DFT results

Formula & Symmetry & System & Theory & Remark & V/N [Å³ per atom] & measured \\
\hline
cubic potassium hexachlororhenate & - & - & SCAN & not the ground state & 25.7 & volume = 26.64 Å³/atom (diffraction) \\
Ga$_5$As$_2$Sb$_3$ & R3m, #160 & +0.75% biaxial strain in the (0001) plane & CHGNet 0.3.0 (machine-learned potential) & - & 27.5 & - \\
Li$_2$WF$_6$ & P$\bar{3}$1c, #163 & - & DFT (r2SCAN) & - & 10.9 & - \\
GeSi$_6$C$_3$ & R3m, #160 & at 1.5 GPa & r2SCAN+rVV10 & doubtful: the cell's symmetry or starting geometry may have kept it from a lower structure & 13.7 & - \\
Pt$_2$Ge$_2$TeSe & P2$_1$, #4 & -1% uniaxial strain along [010] & DFT-PBEsol & - & 19.2 & - \\
AuSbAs & P2$_1$3, #198 & at 1 GPa & N12 & - & 22.0 & - \\
ZrCrNb2C4 & C2/m & - & DFT-PBEsol & - & 10.9 & - \\
Au$_4$MnGa & Cmmm, #65 & - & r2SCAN+rVV10 & - & 16.5 & - \\
Al$_2$Zr$_2$TeSe & P4mm, #99 & +1% biaxial strain in the (110) plane & revTPSS & - & 21.6 & - \\
LiLa$_2$FeO$_6$ & R$\bar{3}$, #148 & +1.5% uniaxial strain along [0001] & LDA+U & not the ground state & 10.7 & - \\
V6Cr5Zn & Immm & - & DFT-PBEsol & - & 12.1 & - \\
LaCrCl2F4 & I4/mmm & spins alternating (110) planes & r2SCAN+rVV10 & - & 22.7 & - \\
LaCoInGaBi & P$\bar{1}$, #2 & Pmmm order & DFT (r2SCAN) & - & 24.1 & - \\
AuAlS2 & R3m & - & DFT-PBEsol & - & 17.8 & - \\
TiSn$_2$S$_2$Te$_2$Se$_2$ & C2/m, #12 & - & rev-vdW-DF2 & - & 26.0 & - \\
Te$_2$O$_2$SeS & Pm, #6 & - & HSE06+D3 & - & 20.4 & - \\